{"formula": "LaRh3As", "sg": "I4mm", "xc": "DFT-r2SCAN", "heat of formation [eV per atom]": -0.79}
{"formula": "Hf2Ni3Cu4", "sg": "C2/m", "xc": "DFT-r2SCAN", "heat of formation [eV per atom]": -0.32}
{"formula": "Zr3Mn4Si4", "sg": "Immm", "xc": "DFT-r2SCAN", "heat of formation [eV per atom]": -0.67}
{"formula": "BaEu2NiO5", "sg": "Immm", "xc": "r2SCAN+U", "heat of formation [eV per atom]": -2.72}
{"formula": "AuSbOSe", "sg": "P21", "xc": "DFT-r2SCAN", "heat of formation [eV per atom]": -0.57}
{"formula": "MoCrC", "sg": "P21/c", "xc": "DFT-r2SCAN", "heat of formation [eV per atom]": -0.04}
{"formula": "C18H30Ag6N4O18S2", "sg": "P-1", "xc": "r2SCAN+rVV10", "heat of formation [eV per atom]": -0.55}
{"formula": "Ca5Sb2As2", "sg": "Cmce", "xc": "r2SCAN+rVV10", "heat of formation [eV per atom]": -1.28}
{"formula": "Ti12RhIn3", "sg": "P4/mmm", "xc": "DFT-r2SCAN", "heat of formation [eV per atom]": -0.23}
{"formula": "CaSc2SiN4", "sg": "Cmcm", "xc": "DFT-r2SCAN", "heat of formation [eV per atom]": -1.72}
{"formula": "SrAg2NpCl8", "sg": "P-1", "xc": "r2SCAN+U", "heat of formation [eV per atom]": -1.75}
{"formula": "AgPb(CO3)2", "sg": "C2/c", "xc": "DFT-r2SCAN", "heat of formation [eV per atom]": -1.18}
{"formula": "C12H34Gd2N2O26P4", "sg": "P-1", "xc": "r2SCAN+rVV10", "heat of formation [eV per atom]": -1.16}
{"formula": "Cr2RuRh", "sg": "Cm", "xc": "DFT-r2SCAN", "heat of formation [eV per atom]": 0.03}
{"formula": "LiMnRuO6", "sg": "C2", "xc": "DFT-r2SCAN", "heat of formation [eV per atom]": -1.34}
{"formula": "ErFeO3 orthoferrite", "xc": "r2SCAN+U", "heat of formation [eV per atom]": -2.92, "measured": "formation enthalpy = -1400 kJ/mol, or -2.903 eV/atom (298.15 K, solid-state electrochemical cells and DSC)"}